At the r2SCAN+U level, CoTcO3 [No. 70] shows a formation energy of -1.49 eV per atom.

According to DD-r2SCANH with spin-orbit coupling, Sr2BiTaO6 [No. 146] has an excess of the least direct gap over the band gap by DD-r2SCANH of 0.07 eV.

According to r²SCAN, CsRb2As [No. 225] has a volume of 39.1 Å³ per atom.

According to r²SCAN, Ca3CuOsO6 [No. 167] has a formation energy of -2.22 eV per atom.

At the HSE level, Na2NiO2 [Cmc21] shows a calculated band gap of 3.87 eV.

According to HSE, K2S2O7 [No. 44] has a calculated band gap of 6.74 eV.

According to HSE, Rb2PtAs2 [No. 63] has a volume of 31.4 Å³ per atom.

According to r²SCAN, pyrite-type OsO2 has a formation energy of -0.97 eV per atom. When OsO2 (P42/mnm) is measured, the formation enthalpy is -294.7 kJ/mol (298 K, Kubaschewski thermochemical tables).